DFT results

At the r²SCAN level, Ag2 In1 Ti1 in No. 139 shows a net magnetic moment of 0.00 μB per atom.
According to r²SCAN, B1 C1 Lu3 in No. 221 has a density of 9.49 g/cm³, an energy above competing phases of 500 meV/atom, a cohesive energy of 5.38 eV/atom and a states at Fermi level of 0.05 per eV per atom.
According to r²SCAN, Li2 Mg5 Ni3 O10 in No. 2 has a bulk modulus of 163 GPa.
At the PBE level, α-LiGaO₂ shows a calculated band gap of 3.77 eV. As measured, LiGaO2 (Pna21) has a band gap of 5.6 eV (powder, optical band gap).
According to r2SCAN+U, Nb1 O8 V3 in No. 8 has a formation energy of -2.62 eV per atom.
At the r²SCAN level, Ni3 Os5 in No. 187 shows a formation energy of 0.15 eV per atom.
At the HSE06 under pressure (with r2SCAN's cells and pressures) level, F4 Hg1 Pd1 in No. 140 shows a least direct HSE06 gap's slope with the logarithm of the volume of -4.22 eV.
At the rev-vdW-DF2 level, Rb2(N3)I in P4/mbm shows a density of 3.63 g/cm³ and an energy above competing phases of -7 meV/atom.
At the r²SCAN level, CsLiHgSe2 in I-4m2 shows a volume of 28.9 Å³ per atom.
At the r2SCAN+rVV10 level, Br1 I1 Ni1 in No. 62 shows a density of 5.79 g/cm³, an energy above competing phases of 51 meV/atom and a cohesive energy of 3.08 eV/atom.
At the PET-OMAD level, KInTe2 in I4/mcm shows a rise of pressure for each kelvin at fixed volume and 300 K by a learned potential of 1.04 MPa/K.
At the r2SCAN+rVV10 level, Br9 Cs2 K7 in No. 38 shows a calculated band gap of 4.04 eV.
At the LAK level, Al1 K1 Mg1 P2 in No. 119 shows a calculated band gap of 2.07 eV.
At the r2SCAN+U level, Cr1 Ge1 Mn1 O6 in No. 12 shows a calculated band gap of 0.62 eV.
According to r2SCAN+rVV10, MgSiF₆·2H₂O in No. 2 has a net magnetic moment of 0.00 μB per atom.
At the PBE level, Pd2 Zr1 in No. 151 (non-spin-polarized) shows a formation energy of -0.73 eV per atom.
At the HSE06 level, Ba1 Ge1 O1 S2 in No. 19 shows a calculated band gap of 4.41 eV. In experiments on Ba1 Ge1 O1 S2 (orthorhombic), the band gap is 4.1 eV.
At the r²SCAN level, Mg4 Mn1 O5 in No. 87 shows a bulk modulus of 165 GPa.
At the PBEsol+DMFT at 600 K, paramagnetic level, Fe1 Na2 O4 in No. 227 (double counting: following, kelvin: 600) shows a gap of the paramagnet by DMFT of 0.8 eV, a paramagnet's largest lasting local moment along one axis by DMFT of 1.6 μB and a largest instantaneous local moment along one axis by DMFT of 2.20 μB.
At the r2SCAN+rVV10 level, O5 Te2 Ti2 Tm2 in No. 139 shows a formation energy of -2.97 eV per atom.
According to r²SCAN, NdMnZnGe2 in I-4m2 has a volume of 18.9 Å³ per atom.
At the PBEsol+U+V level, Br12 Mn3 W2 in No. 12 (element: W) shows a mean U by linear response of 3.03 eV, a mean V to the ligands by linear response of 0.19 eV and a d share of the valence-band top by PBEsol+U+V of 52 %.
According to r2SCAN+U, Bi1 Cr1 O12 Sr3 Tc3 in No. 146 has a density of 6.83 g/cm³ and an energy above competing phases of 25 meV/atom.
At the r²SCAN level, B1 Co1 Gd1 Ni3 in No. 65 shows a formation energy of -0.36 eV per atom.